Computed values

Q: What does r2SCAN meta-GGA give for lanthanum orthophosphate in I$\bar{4}$2m?
A: The calculated band gap is 5.06 eV.
Experiment gives LaPO4 (P21/c) an optical gap of 8.0 eV (host exciton creation energy near 10 K).

Q: What does PBEsol, Reuss's bound at 300 K give for rocksalt rubidium chloride?
A: The Reuss bulk modulus at 300 K by PBEsol is 14 GPa.
Experimentally, RbCl (Fm-3m) has a bulk modulus of 16.33 GPa (rock salt, 300 K, adiabatic, from single-crystal elastic constants, resonance).

Task: estimate the r2SCAN meta-GGA result for wolframite-type scandium tantalate in P2/c.
Answer: formation energy -3.48 eV per atom

Q: What does r2SCAN+rVV10 give for TlTaO$_{3}$ in R3m?
A: The volume is 14.9 Å³ per atom.

Task: estimate the r2SCAN meta-GGA result for ordered Cs$_{0.5}$K$_{0.5}$FeO$_{2}$ in I$\bar{4}$.
Answer: volume 17.1 Å³ per atom

Q: What does r2SCAN+rVV10 give for MgGeO2(OH)2 in Pm?
A: The net magnetic moment is 0.00 μB per atom.

Q: What does a learned potential, on a structure that the potential relaxed and DFT didn't give for Mg$_{4}$Ni$_{3}$CuSi$_{4}$ in Pm?
A: The volume by a learned potential, on a structure that it relaxed and DFT didn't is 13.69 Å³ per atom, the formation energy by a learned potential, on a structure that it relaxed and DFT didn't is -0.320 eV per atom and the energy above rivals by a learned potential, on a structure that it relaxed and DFT didn't is 37 meV per atom.

Task: estimate the optB86b-vdW result for BaTcSi in P4/nmm.
Answer: net magnetic moment 0.00 μB per atom

Q: What does r2SCAN+U give for FeBrF2 in P4/nmm?
A: The largest atomic moment is 3.89 μB, the magnetisation is 0.00 T and the lead of parallel spins over the best other order is -112 meV per magnetic atom.

Q: What does GW (G0W0 from r2SCAN) give for LaYGeBr$_{2}$ in R3m?
A: The calculated band gap is 0.82 eV.

Q: What does r2SCAN meta-GGA give for Rb$_{3}$ScP$_{2}$ in Ibam?
A: The formation energy is -0.79 eV per atom.

Task: estimate the DFT (HSE06) result for CdVF4 in I41md (start: HSE06).
Answer: band gap of the HSE06 run from which G0W0 starts 1.31 eV